Calculated properties

r2SCAN+rVV10 predicts that Cs2SiCl6 in Fm-3m, No. 225 has a formation energy of -1.9 eV per atom.
HSE06 gives MgHfO3 in R3c, No. 161 a volume of 11 Å³ per atom.
r²SCAN gives the (101) TiCuSi surface in Pnma, No. 62 a work function of 3.9 eV.
r²SCAN gives cristobalite-type GeO2 in P41212, No. 92 a volume of 15 Å³ per atom. Experiment gives GeO2 (P42/mnm) a volume of 9.20 Å³/atom (diffraction).